DFT results

Calculations on InAl5P4As2 in P3m1 with optB88-vdW yield an atomic volume of 23 Å³ per atom.

Calculations on LaNi2Sn in R-3m with r2SCAN yield a ΔH_f of -0.5 eV atom⁻¹.

With vdW-DF-cx, we obtain for PtPdNi4 in F-43m, #216 an atomic volume of 12 Å³ per atom.

With MACE-MPA-0 (machine-learned potential), we obtain for AgAuIn2 in P4/mmm, #123 (at 10 GPa) a frequency of the lowest Γ-point optical mode (negative values denote imaginary frequencies) of 65.93 cm-1.

Calculations on GeSiC2 in P-6m2 (+1% uniaxial strain along [11-20]) with M11 yield a theoretical smallest direct gap of 6.677 eV.

Calculations on Ti3AsN2 in P63/mmc with PBEsol yield a ρ(300 K) of 40 uOhm cm.

Calculations on InGa3P4 in R3m, #160 with PET-OMat-S (machine-learned potential) yield a frequency of the lowest Γ-point optical mode (negative values denote imaginary frequencies) of 51.09 cm-1.

With LDA, we obtain for GeI2 in P3m1, #156 a theoretical smallest direct gap of 1.859 eV. Measurements on GeI2 (P-3m1) find a band gap of 2.59 eV (optical measurement).

With HSE06, we obtain for fergusonite LaNbO4 in C2/c, #15 (-2% biaxial strain in the (010) plane) a theoretical VBM–CBM gap of 5.3 eV. In the lab, unstrained LaNbO4 (monoclinic fergusonite, C2/c) shows a band gap of 4.35 eV (powder, UV-vis diffuse reflectance).

With PBEsol, we obtain for Ba3La in P-6m2 (remark: without LO-TO splitting) a highest-frequency Γ mode without LO–TO splitting of 94 cm-1.

With PBEsol, we obtain for Rb3K2AgO2Te in P-4m2 an atomic volume of 32 Å³ per atom.

With r2SCAN, we obtain for Mg4SeTe3 in Pm, #6 a D_calc of 3.650 g cm⁻³, a mean nearest-neighbour (NN) spacing of 2.691 Å, a cell length a of 7.289 Å, a cell parameter along the b axis of 4.487 Å, a unit-cell parameter c of 7.775 Å and a conventional-cell β of 90.03 deg.